Computed values

Q: What does a hybrid's calculation of manganese's light (HSE06 ΔSCF on r2SCAN+U's structure, scaled to measurement) give for orthorhombic BiCd2O6P (space group #62)?
A: The photon energy of Mn(II) emission is 1.73 eV.

Q: What does a hybrid's calculation of manganese's light (HSE06 ΔSCF on r2SCAN+U's structure, scaled to measurement) give for dolomite calcium magnesium carbonate?
A: The photon energy of Mn(II) emission is 1.83 eV.

Task: estimate the a hybrid's calculation of manganese's light (HSE06 ΔSCF on r2SCAN+U's structure, scaled to measurement) result for orthorhombic ZnCaSrF6 (space group #36) (ion: Mn2+).
Answer: photon energy of Mn(II) emission 2.27 eV

Task: estimate the a hybrid's calculation of manganese's light (HSE06 ΔSCF on r2SCAN+U's structure, scaled to measurement) result for CsZnSnF5 (space group P-1).
Answer: photon energy of Mn(II) emission 1.95 eV